Simulation summary

BaAg₂GeS₄ [I4̄2m], +1% (001) biaxial strain / HSE06@PBE / computed band gap: 1.49 eV; vs measured: BaAg2GeS4 (I-42m): optical gap 2.02 eV (at room temperature, by diffuse reflectance, on a polycrystalline sample)
L11 NiCu, +1.5% strain applied along the [0001] axis / MEAM (force field) / energy relative to the unstrained cell: 2.083 meV/atom / uniaxial stress, positive in tension: 3.907 GPa
SiZrGe₂O₈ [Pmm2] / PBE+D3(BJ) / computed smallest direct gap: 2.535 eV
LiMn₄O₈ [R3̄m] / PBEsol / largest spin moment on one atom: 2.620 μB